First-principles data

SevenNet-l3i5 (machine-learned potential) run on TeO2 [Ima2] finished: formation energy = -1.0 eV/atom [observed: TeO2 (P41212): formation enthalpy = -77.69 kcal/mol (298 K)]
r2SCAN+rVV10 run on calcium tin iodide (Ca2SnI6) [C2/m] finished: mean atomic volume = 41 Å3/atom
DFT (PBEsol) run on zinc-blende AlP, [110], [001] shear strain component = +3% finished: calculated band gap E_g = 1.3 eV [observed: unstrained AlP (F-43m): band gap = 2.45 eV (300 K)]
WC run on lanthanum yttrium gallium germanide (LaYGa2Ge2) [P-3m1] finished: D(E) averaged from about 0.2 eV below to about 0.2 eV above E_F = 0.312 states/eV per atom
SevenNet-0 (machine-learned potential) run on vanadium ruthenium iridium oxide (VRuIr2O8) [Immm] (remark: without LO-TO splitting) finished: top zone-centre optical mode = 646 cm⁻¹
MACE-MPA-0 (machine-learned potential) run on V-Mo-Cr compound V2MoCr [F-43m] (remark: without LO-TO splitting) finished: top zone-centre optical mode = 292 cm⁻¹
HSE06 hybrid DFT run on Cd3ZnTe3S [Pmm2], -2% uniaxial strain parallel to [001] finished: lowest q = 0 optical phonon frequency ν_opt (minus sign if imaginary) = 34.62 cm⁻¹
DFT (PBEsol) run on Li2ZnBr4 [P-42m] finished: electron effective mass m* = 0.35 m0
M05-2X run on Cu2CdSiS4 [Pmn21], +1.5% strain along [010], no Poisson relaxation finished: calculated band gap E_g = 5.0 eV [observed: unstrained Cu2CdSiS4 (Pmn21): band gap = 2.52 eV (powder, UV/Vis/NIR diffuse reflectance)]
HSE06 hybrid DFT run on Ge9C [R3m], +1.6% uniaxial strain parallel to [0001] finished: calculated band gap E_g = 0.0 eV
r2SCAN meta-GGA run on BaHOAt [C2/m] finished: mean atomic volume = 29 Å3/atom
r2SCAN meta-GGA run on AlBN2 [P3m1] finished: mean atomic volume = 8 Å3/atom